Computed values

AgZn (Fd-3m) by r2SCAN+rVV10 → density of states within about 0.2 eV of the Fermi level 0.236 states/eV per atom, mean Fermi velocity 14.77 10⁵ m/s
hawleyite (CdS) by DFT (PBE) (remark: without LO-TO splitting) → highest zone-center phonon frequency 216 cm⁻¹ [measured: CdS (F-43m): highest zone-centre phonon = 246 cm⁻¹ (film, 4.1 nm, 100 K, in situ resonant Raman)]